Simulation summary

[DFT-r2SCAN] SrGaAl₂As [P3m1, No. 156]: cell parameter a = 4.236 Å, unit-cell parameter c = 7.534 Å
[DFT-PBE] Be2Zn3Se2Te3 [Cm]: cell parameter a = 7.101 Å, b = 4.111 Å, unit-cell parameter c = 16.92 Å, D_calc = 5.125 g cm⁻³, mean nearest-neighbour (NN) spacing = 2.429 Å, average distance between each Se atom and its closest neighbour = 2.225 Å
[DFT-r2SCAN] chalcopyrite BeSiAs₂ [I4̄2d, No. 122], Ge substitutional on As (Ge_As), 1 out of 16: cell parameter a = 5.326 Å, unit-cell parameter c = 10.72 Å, average distance from the dopant site to its 4 nearest neighbors = 2.330 Å, atomic volume change ΔΩ/Ω0 = 0.105 %
[DFT-PBE] pyrargyrite (Ag₃SbS₃) [R3c, No. 161], Mg substitutional on Sb (Mg_Sb), 1 out of 4: cell parameter a = 10.96 Å, unit-cell parameter c = 9.543 Å, average distance from the dopant site to its 3 nearest neighbors = 2.377 Å, atomic volume change ΔΩ/Ω0 = -0.251 %
[DFT-PBEsol] HgIn₂Te₄ [C2, No. 5]: cell parameter a = 8.802 Å, b = 12.35 Å, unit-cell parameter c = 6.227 Å, D_calc = 6.519 g cm⁻³, mean nearest-neighbour (NN) spacing = 2.805 Å, average bond length from In to its 4 closest atoms = 2.806 Å [observed: HgIn2Te4 (defect chalcopyrite (uncertain), I-4): density 6.3 g/cm³]
[DFT (LDA)] SnSiO₄ [Pc, No. 7], B substitutional on Si (B_Si), 1 out of 4: cell parameter a = 5.152 Å, b = 8.145 Å, unit-cell parameter c = 3.974 Å, average distance from the dopant site to its 4 nearest neighbors = 1.470 Å, atomic volume change ΔΩ/Ω0 = -8.735 %
[PBE+D3(BJ)] Pt₂SSe₂Te [P3m1, No. 156]: cell parameter a = 3.804 Å, unit-cell parameter c = 9.546 Å
[rVV10] GeSb₂SeTe₃ [R3m, No. 160], (0001) biaxial strain ε∥ = -1.5%, ordered-cell indexing: cell parameter a = 4.225 Å, unit-cell parameter c = 41.96 Å
[DFT-PBEsol] orthorhombic RhGe: cell parameter a = 5.662 Å, b = 3.280 Å, unit-cell parameter c = 6.431 Å, D_calc = 9.763 g cm⁻³, mean nearest-neighbour (NN) spacing = 2.465 Å, shortest interatomic contact = 2.465 Å [observed: a = 5.704, b = 3.215, c = 6.504 Å (orthorhombic MnP-type, Pnma setting, single crystal X-ray diffraction, on the paper's own axes), density 9.7 g/cm³ (experimental, not X-ray)]
[r²SCAN+D3(BJ)] Sn₄S₃Se₅ [Pm, No. 6]: cell parameter a = 6.148 Å, b = 3.768 Å, unit-cell parameter c = 13.02 Å
[DFT-PBE] NbFeSb [F-43m], Ti substituting for Nb, 1 in 8: cell parameter a = 5.950 Å, average distance from the dopant site to its 4 nearest neighbors = 2.601 Å, atomic volume change ΔΩ/Ω0 = -0.159 %
[DFT-r2SCAN] NbP₂ [C2/m, No. 12]: cell parameter a = 8.863 Å, b = 3.292 Å, unit-cell parameter c = 7.554 Å
[DFT-PBE] SnZnTe₂ [Pm, No. 6], Ag substitutional on Sn (Ag_Sn), with 12.5% silver: cell parameter a = 4.566 Å, b = 4.374 Å, unit-cell parameter c = 6.611 Å, average distance from the dopant site to its 8 nearest neighbors = 3.323 Å, atomic volume change ΔΩ/Ω0 = -3.351 %
[DFT-r2SCAN] HfSn₂GeO₈ [Imm2, No. 44]: cell parameter a = 6.633 Å, b = 6.662 Å, unit-cell parameter c = 6.258 Å
[DFT (LDA)] PtNiSi2 [P4mm]: cell parameter a = 3.253 Å, unit-cell parameter c = 4.824 Å, D_calc = 10.08 g cm⁻³, mean nearest-neighbour (NN) spacing = 2.337 Å, shortest interatomic contact = 2.292 Å
[DFT-r2SCAN] MgCu4Sn [F-43m], Ga substituting for Mg, 1 in 4: cell parameter a = 6.985 Å, average distance from the dopant site to its 16 nearest neighbors = 2.928 Å, atomic volume change ΔΩ/Ω0 = -0.195 %